Computed values

| Formula | Space group | Case | Method | Remark | Result | experiment |
|---|---|---|---|---|---|---|
| NbIr5 | P2/m | - | r²SCAN | - | density of states N(E) averaged over approximately EF ± 0.4 eV 0.637 states/eV per atom; G_VRH 211.8 GPa; Young's modulus E in the Hill approximation 527.2 GPa; νH 0.244; longitudinal acoustic velocity (polycrystalline average) 5.610 km/s; shear sound speed (polycrystalline) 3.262 km/s | - |
| orthorhombic Cr2MnO8Te | Cmmm | Mn_Cr (q = 0), 24-atom host supercell | r²SCAN | not the ground state; doubtful: the average over energy may be far from the value at the Fermi level itself, and can even change the other way | spin polarisation in the vicinity of the Fermi level 94.22 % | - |
| orthorhombic BaCaSi (010) surface | Pnma | 12.5 Å thick film | r2SCAN+D3(BJ)-ATM | - | ionization potential (IP) 2.8 eV | - |
| alpha-PbO2-type germania | - | Ta_Ge, dopant: Ta, 25% | HSE | - | theoretical maximum bandgap in the neighbourhood of the Fermi energy 3.994 eV; theoretical HOMO-LUMO energy gap ΔEHL 0.000 eV | undoped GeO2 (rutile, P42/mnm): band gap 4.68 eV (10 K, optical absorption) |
| monoclinic AgAlCu (100) surface | P2_1/m | 8.2 Å thick film | WC | - | E_vac − EF 4.0 eV | - |
| monoclinic Hf3S5Se5Ti2 | Cm | - | HSE12 | - | theoretical smallest direct gap 0.964 eV | - |
| rhombohedral NiPt3S8 | R-3m | - | rev-vdW-DF2 | - | mean atomic volume 19 A^3/atom | - |
| wurtz-kesterite Ag2FeS4Si | - | V_S (q = 0) (site 3 of 4), 32-atom host supercell | GGA-PBEsol | - | mean outward relaxation of the nearest neighbours around the defect -0.608 Å; maximum host-atom displacement 1.127 Å | - |
| tetragonal ordered PbSe0.5Te0.5 (110) surface | P4/nmm | 9.4 Å thick film | HSE | - | surface energy σ 0.2 J m-2 | - |
| orthorhombic CoPt2 (001) surface | Cmcm | 9.5 Å thick film | optPBE-vdW | doubtful: it includes the strain energy of another functional's geometry | surface energy σ 2.1 J m-2 | - |
| orthorhombic B2C3Tb2 (100) surface | Cmmm | 5.0 Å thick film | GGA-PBEsol | - | density of states N(E) averaged over approximately EF ± 0.2 eV 2.192 states/eV per atom; spin polarisation in the vicinity of the Fermi level -80.04 %; highest spin magnetic moment among all atomic sites 5.895 μ_B | - |
| monoclinic Cd3S4Te2Zn3 | Cm | Cd_Te (q = 0) (next to 1 Cd and 3 Zn), pure-element reservoirs, 36-atom supercell | WC | doubtful: it includes the strain energy of another functional's geometry | defect formation energy 2.0 eV | - |
| triclinic Ge5Si | P-1 | Al_Ge (site 5 of 5), 1 out of 20 | HSE | doubtful: it includes the strain energy of another functional's geometry | energy of substitution 0.6 eV | - |
| orthorhombic AsSc4Te3 | Cmmm | Al_As, 1 out of 4 | PET-OMat-S (machine-learned potential) | - | energy of substitution 2.5 eV | - |
| trigonal CaCu2MgP2 | P-3m1 | - | PET-OMAD-S (machine-learned potential) | - | formation enthalpy -0.7 eV/atom | - |
| orthorhombic As4Ga4InP (010) surface | Imm2 | 8.1 Å thick film | HSE | - | theoretical band-gap energy 1.6 eV | - |
| tetragonal AuHfNZr2 | P4/mmm | - | vdW-DF-C09 | - | density of states N(E) averaged over approximately EF ± 0.4 eV 0.641 states/eV per atom; mixing energy relative to Hf3AuN and Zr3AuN in the Pm-3m structure 0.725 meV/atom | - |
| Ba2SiS4 | Ama2 | - | SCAN | doubtful: it includes the strain energy of another functional's geometry | formation enthalpy -1.9 eV/atom | - |
| monoclinic CaCuLaTe3 (001) surface | P2_1/m | 9.6 Å thick film | GGA-PBEsol | - | electron affinity χ 3.8 eV | - |
| monoclinic Fe3Ni6Pd (010) surface | P2_1/m | 8.1 Å thick film | r²SCAN | - | net magnetic moment μ 1.4 μB/atom | - |
| orthorhombic AgAuK2S4Zr | C222 | - | GGA-PBEsol | doubtful | hole effective mass (harmonic mean over directions) 0.765 m₀ | - |
| K2NiF4-type Ca2SiO4 | I4/mmm | Se substituting for O (next to 2 Si), 2.78% Se | HSE | - | c lattice constant 11.58 Å; mean distance between the dopant and its 2 nearest neighbours 2.214 Å; relative variation of the volume per atom 4.716 % | - |
| Ba5Sr2 | - | (11-20) film, about 10 Å thick ({110} on the underlying cubic axes), with Ca for the outermost Ba | r²SCAN | - | E_vac − EF 2.5 eV | - |
| cubic double perovskite Ba2O6UZn | - | U_Ba (q = 0), 40-atom host supercell | HISS | - | theoretical HOMO-LUMO energy gap ΔEHL 3.264 eV; net magnetic moment of the simulation cell (spin only) 4 μ_B; highest spin magnetic moment among all atomic sites 0.925 μ_B | - |
| GeBiTe3 | P-31m | sheet, 2 layers | LDA | - | hole effective mass (harmonic mean over directions) 0.509 m₀ | - |
| AgHfNb | - | film with its surfaces parallel to the (100) planes, about 8 Å thick, with gold in place of the outermost silver | vdW-DF-cx | - | density of states N(E) averaged over approximately EF ± 0.2 eV 0.813 states/eV per atom | - |
| rhombohedral Ni2O6SnZr | R3 | - | GGA-PBEsol | not the ground state | theoretical maximum bandgap in the neighbourhood of the Fermi energy 0.652 eV; theoretical HOMO-LUMO energy gap ΔEHL 0.652 eV | - |
| tetragonal Ag2MgS4Sn | P-42m | Se_S, 1 out of 16 | BLYP | - | theoretical maximum bandgap in the neighbourhood of the Fermi energy 0.676 eV; theoretical HOMO-LUMO energy gap ΔEHL 0.676 eV | - |
| rhombohedral AgAu2Mg4Rh (11-20) surface | R-3m | 4.5 Å thick film | optPBE-vdW | - | E_vac − EF 3.9 eV | - |
| cubic CoPt3 (111) surface | Pm-3m | 4.4 Å thick film | r²SCAN | - | mean NN distance 2.641 Å; extent of the slab's atomic coordinates along the surface normal 2.250 Å; minimum nearest-neighbour distance 2.641 Å | - |
| triclinic Ag2BaS2SeSnTe | P1 | - | PBEsol+D3 | - | theoretical band-gap energy 0.6 eV | - |
| F2OPt | - | Se_F (2-fold site) in a sheet, 1 out of 16 | SOGGA | - | net magnetic moment of the simulation cell (spin only) 1 μ_B; highest spin magnetic moment among all atomic sites 0.443 μ_B | - |